DFT results

- zircon-type ThGeO4, -3% uniaxial strain along [100]: r2SCAN lattice constant c 6.626 Å, density 7.214 g/cm³, mean distance to the nearest neighbour 1.841 Å, shortest distance from O to its first shell of neighbours 1.751 Å, longest distance from O to its first shell of neighbours 1.752 Å, mean transverse strain 0.656 %; vs observed: unstrained ThGeO4 (I41/amd): a = 7.24, c = 6.542 Å (powder diffraction refinement); unstrained ThGeO4 (zircon (β), I41/amd): density 7.08 g/cm³ (directly measured density)
- Hg3AsSe4I (space group No. 186), +1.12% shear strain between [1-100] and [11-20]: PBE+D3(BJ) energy relative to the unstrained cell 0.210 meV/atom, shear stress 0.215 GPa